First-principles data

As measured, unstrained CdO (Fm-3m) has a volume of 12.94 Å³/atom (diffraction).
Q: What does r²SCAN give for CdO in Fm-3m (+1% biaxial strain in the (001) plane)?
A: The atomic volume is 13.3 Å³/atom.

Task: estimate the r²SCAN+D3(BJ) result for C14H10Br4FeS9 in P-1, No. 2 (at a pressure of 4 GPa).
Answer: lowest optical phonon frequency at Γ (imaginary shown as negative) 32.23 cm^-1

Q: What does B3PW91 give for Cu2CdSiTe4 in Fmm2?
A: The calculated bandgap is 1.66 eV.

Task: estimate the HSE06 result for SnHg3S4 in P-43m, No. 215 ((001) in-plane biaxial strain of -1%).
Answer: mass density 6.366 g/cm^3, average distance from each atom to its closest neighbor 2.600 Å, minimum first-shell distance around Sn 2.751 Å, longest Sn–X distance (X = first-shell neighbor) 2.751 Å and out-of-plane strain normal to (001) 1.519 %